Simulation summary

In2 Pd1 (I4/mcm) by HSE -> atomic volume 21 Å³/atom
Cu1 Ga1 S1 Te1 (Cc), (001) in-plane biaxial strain of -2% by GGA-PBEsol -> atomic volume 22 Å³/atom
As1 C1 Hf2 (P6₃/mmc), (0001) in-plane biaxial strain of +2% by HSE -> atomic volume 16 Å³/atom
C₂H₆Br₂SSe (P2₁/c) by r2SCAN+D3(BJ)-ATM -> atomic volume 15 Å³/atom; vs measured: volume 14.88 Å³/atom (100 K, diffraction)
Co1 Cu1 Ni4 Ru2 (C222) by MACE-MPA-0 (machine-learned potential) -> atomic volume 12 Å³/atom
Ca4Ni4Cd (C2/m) by r2SCAN+rVV10 -> atomic volume 21 Å³/atom
In2Ti2O7 (C2/m), -1% biaxial strain in the (001) plane by SevenNet-l3i5 (machine-learned potential) -> atomic volume 14 Å³/atom
TiSn3S7Se (R3m), -1% uniaxial strain along [0001] by GGA-PBEsol -> atomic volume 23 Å³/atom